| Formula | Space group | Case | Theory | Remark | Result | expt. |
|---|---|---|---|---|---|---|
| CaSn₂Te₃ (11-20) | No. 164 | 6.7-Å-thick slab | DFT (LDA) | - | theoretical minimum vertical band gap 0.283 eV | - |
| PdAuIn₂ (110) | No. 123 | 4.7-Å-thick slab | DFT-r2SCAN | doubtful: the k-mesh, or the interpolation on it, may be too coarse | mean density of states in a window of roughly ±0.2 eV centred on EF 0.279 states/eV per atom | - |
| Ca2AgN | Cmcm | (001) surface, 9.8 Å film | vdW-DF-C09 | - | theoretical Eg 0.0 eV | - |
| Al₆BP₇ | No. 160 | point defect Se_P (site 4 of 7), substitution level 1/21 | DFT-HSE06 | - | theoretical widest gap in the density of states around EF 1.459 eV; theoretical energy separation between the highest filled and lowest empty states 0.000 eV; maximum site-projected spin moment 0.041 μ_B | - |
| BaMg₃ (110) | No. 225 | 11.0-Å-thick slab | N12-SX | doubtful: it includes the strain energy of another functional's geometry | surface energy σ 0.6 J m-2 | - |
| Mg₂Ag₃PdAl₄ | No. 1 | - | DFT-r2SCAN | - | average distance d_avg from Pd to the 11 nearest atoms 2.833 Å | - |
| Cu₆InO₈ | No. 139 | point defect S_O, substitution level 1/16 | SCAN+rVV10 | - | mean density of states in a window of roughly ±0.4 eV centred on EF 0.431 states/eV per atom | - |
| ZrMoS₂Te₂ | No. 156 | neutral point defect V_S (next to 3 Mo), 24-atom supercell, elemental reference states | DFT-HSE06 | doubtful: it includes the strain energy of another functional's geometry | E_form 3.3 eV | - |
| Ba₃RuN₃ (0001) | No. 176 | 8.2-Å-thick slab | DFT-HSE06 | - | vacuum work function 2.5 eV | - |
| NbMo3Se8 | P-6m2 | P substituting for Se (site 2 of 4), 1 in 24 | DFT (LDA) | doubtful: it includes the strain energy of another functional's geometry | substitutional energy 1.3 eV | - |
| chalcopyrite silver aluminum telluride | - | point defect As_Ag, substitution level 1/8 | DFT-HSE06 | - | theoretical widest gap in the density of states around EF 1.598 eV; theoretical energy separation between the highest filled and lowest empty states 1.598 eV | undoped AgAlTe2 (I-42d): band gap 2.35 eV |
| Co₂AgCu₂Al₅ (010) | No. 8 | 8.0-Å-thick slab | PET-OMat-S (machine-learned potential) | - | surface energy σ 1.4 J m-2 | - |
| SrCuO₄ (001) | No. 2 | 6.1-Å-thick slab | DFT-r2SCAN | - | ionization energy 5.0 eV | - |
| 2H-niobium disulfide | - | vanadium dopant on a Nb site, substitution level 1/8 | r2SCAN+D3(BJ) | doubtful | total magnetization of the cell 6.582 μ_B | - |
| Sn₂SbTe₃Se | No. 5 | - | DFT-r2SCAN | - | average volume per atom 33 A^3/atom | - |
| iron indium selenide | No. 121 | - | r2SCAN+rVV10 | - | magnetic moment per atom 0.6 μB per atom | - |
| Ta₂Nb₃VC₃ | No. 156 | point defect Cr_V, substitution level 1/4 | DFT-PBEsol | - | substitutional energy 0.7 eV | - |
| Hf₄ZrS₅Se₅ | No. 8 | - | HSE06+D3(BJ) | - | theoretical widest gap in the density of states around EF 1.199 eV; theoretical energy separation between the highest filled and lowest empty states 1.199 eV | - |
| NiSi₂P₃ (100) | No. 44 | 7.0-Å-thick slab | MACE-MPA-0 (machine-learned potential) | - | surface energy σ 0.8 J m-2 | - |
| TiAl3-type Pd₃In | - | point defect W_Pd (site 2 of 2), substitution level 1/24 | r2SCAN+SOC | doubtful: it includes the strain energy of another functional's geometry | substitutional energy 2.3 eV | - |
| V₆GeSb | No. 200 | point defect Zn_Ge, substitution level 1/4 | DFT-r2SCAN | - | length of lattice vector a 4.829 Å; average bond length at the dopant site (12 nearest neighbors) 2.700 Å; volume change per atom 0.216 % | - |
| ordered ZrIn₀.₅Al₀.₅ | No. 119 | - | DFT-HSE06 | - | mean density of states in a window of roughly ±0.2 eV centred on EF 0.312 states/eV per atom; Fermi-surface average of vF 4.183 10⁵ m/s | - |
| ordered Mg₀.₈Zn₀.₂Y | No. 123 | - | DFT-HSE06 | - | theoretical Eg 0.0 eV | - |
| CaSn₂S₅ | No. 59 | nanosheet, N = 2 layers | rVV10 | - | theoretical Eg 1.1 eV | - |
| Fe₃Co₂Ni₇ | No. 5 | - | HSEsol | - | theoretical Eg 0.0 eV | - |
| CaNbIr₂Al | No. 119 | point defect Ge_Al, substitution level 1/5 | OFR2 | - | mean density of states in a window of roughly ±0.4 eV centred on EF 0.727 states/eV per atom | - |
| Ga2B3N5 | Cm | - | DD-PBE0 | - | theoretical widest gap in the density of states around EF 4.447 eV; theoretical energy separation between the highest filled and lowest empty states 4.447 eV | - |
| MgPdNiO4 | Imma | Ir substituting for Pd, 1 in 4 | DFT-r2SCAN | - | length of lattice vector a 5.879 Å; cell length b 6.051 Å; lattice parameter c 8.544 Å; average bond length at the dopant site (6 nearest neighbors) 2.020 Å; volume change per atom 0.145 % | - |
| RbAuS₂O₈ | No. 2 | neutral point defect Auᵢ, simulation box of 36 atoms | DFT-r2SCAN | - | theoretical widest gap in the density of states around EF 2.303 eV; theoretical energy separation between the highest filled and lowest empty states 0.902 eV | - |
| gamma′-trinickel aluminide | No. 221 | point defect Pb_Ni, 16.7% Pb-doped | DFT-PBEsol | - | mean density of states in a window of roughly ±0.4 eV centred on EF 0.585 states/eV per atom; total magnetization of the cell 0.000 μ_B; maximum site-projected spin moment 0.000 μ_B | - |
| Pb₂CdI₆ | No. 162 | nanosheet, N = 2 layers | TASK | - | ionization energy 6.7 eV | - |
| hexagonal tungsten disilicide | - | point defect Fe_W, substitution level 1/9 | r2SCAN+rVV10 | - | substitutional energy 1.2 eV | - |